First-principles data

Within PBEsol, F6 Fe1 Nb1 in Fm-3m, #225 (FM) is found to have a V/N of 15.9 Å3/atom. In the lab, F6 Fe1 Nb1 (R-3) shows a volume of 14.92 Å³/atom (diffraction). La3NbO7 in Pnma was studied in PET-OMat-S (machine-learned potential), where its V/N equals 15.5 Å3/atom. In experiments on La3NbO7 (Pnma), the volume is 14.94 Å³/atom (diffraction). Within HSE06, Al5 Co2 Ta1 in I4/mmm, #139 (at 1.5 gigapascals) is found to have a V/N of 13.3 Å3/atom. Within r2SCAN, Na2O in P42/mnm is found to have a V/N of 16.4 Å3/atom. In the lab, Na2O (Fm-3m) shows a volume of 14.25 Å³/atom (diffraction). Within PBEsol, Fe2 Gd2 O3 Se2 in I4/mmm, #139 is found to have a V/N of 15.3 Å3/atom. Within r2SCAN, Ba5 Bi2 O1 Se1 in P4/mmm, #123 is found to have a V/N of 38.1 Å3/atom. Al2 Fe1 Mg2 S6 in C2/m, #12 was studied in PBEsol, where its V/N equals 17.2 Å3/atom. Within HSE03, TiZnCd2 in P4/mmm is found to have a V/N of 18.3 Å3/atom. 4Hb-TaSe2 in P6_3/mmc, #194 (uniaxially strained by -2.4% along [11-20]) was studied in r2SCAN+D3(BJ), where its V/N equals 21.6 Å3/atom. Measurements on unstrained TaSe2 (P63/mmc) find a volume of 21.67 Å³/atom (diffraction). Within PET-OMat-S (machine-learned potential), Ag2 Ir1 Mo2 Pt3 in Pmm2, #25 (uniaxially strained by -1% along [001]) is found to have a V/N of 15.6 Å3/atom. Cd1 Cu2 Pb1 S3 Se1 in P1, #1 was studied in SevenNet-l3i5 (machine-learned potential), where its V/N equals 23.4 Å3/atom. Within rev-vdW-DF2, NbOBrI2 in C2/m (-1% biaxial strain in the (010) plane) is found to have a V/N of 28.6 Å3/atom. Within HSE06, ScAg3As2O8 in C2/m (+2.4% biaxial strain in the (100) plane) is found to have a V/N of 14.0 Å3/atom. Si2 Sn1 in Pmna, #53 was studied in PBEsol, where its V/N equals 23.9 Å3/atom. Within r2SCAN+rVV10, Mo3 S2 Se6 Ti1 in P3m1, #156 is found to have a V/N of 20.4 Å3/atom. Mo2 S3 Se1 in R3m, #160 was studied in GFN1-xTB (tight binding) (remark: doubtful: it relaxed to a cell whose proportions differ from the given one's by over 8%), where its V/N equals 18.3 Å3/atom. Within MACE-MPA-0 (machine-learned potential), Cr4 V3 in R-3, #148 (uniaxially strained by +0.5% along [0001]) is found to have a V/N of 12.4 Å3/atom. Within SCAN, Ga1 Re2 Ta1 in P4/mmm, #123 is found to have a V/N of 14.9 Å3/atom. Within HISS+SOC, Ge1 Pt1 V1 in P2_1/m, #11 is found to have a V/N of 14.1 Å3/atom. Within PBEsol, FeSi-type RuSi in P213 is found to have a V/N of 12.9 Å3/atom. Pd1 Pt1 Si2 in P4mm, #99 was studied in SOGGA, where its V/N equals 14.0 Å3/atom. Within vdW-DF-cx, Hf1 O2 Se2 Zr1 in Pmm2, #25 is found to have a V/N of 19.7 Å3/atom. Within PET-OMat-S (machine-learned potential), F12 Mn1 Sn1 Tl4 in R-3m, #166 (at 6 gigapascals) is found to have a V/N of 15.6 Å3/atom. Within PET-OMAD-S (machine-learned potential), TaNbVN3 in P3m1 (+1.5% biaxial strain in the (0001) plane) is found to have a V/N of 10.2 Å3/atom. Al3 In1 La4 Zn4 in Pm, #6 (uniaxially strained by -0.75% along [100]) was studied in r2SCAN, where its V/N equals 23.6 Å3/atom. Within PET-MAD-S 1.6 (machine-learned potential), KYO2 in P63/mmc (at 10 GPa) is found to have a V/N of 14.6 Å3/atom. TaNi6Cd in P4/mmm was studied in PBEsol, where its V/N equals 12.1 Å3/atom. B1 N3 Zr4 in Pm-3m, #221 (at 8 gigapascals) was studied in r2SCAN+SOC, where its V/N equals 12.2 Å3/atom. Pt4CoCuAl6 in I4/mmm was studied in PET-OMAD-S (machine-learned potential), where its V/N equals 13.6 Å3/atom. Within EAM (force field), Ag2Co5Cu in Cmmm is found to have a V/N of 13.0 Å3/atom. Sn4Cd2S3Te3 in P3m1 was studied in r2SCAN, where its V/N equals 26.8 Å3/atom. Ag1 O6 Pd1 Pt2 in Cmmm, #65 was studied in SOGGA, where its V/N equals 11.4 Å3/atom.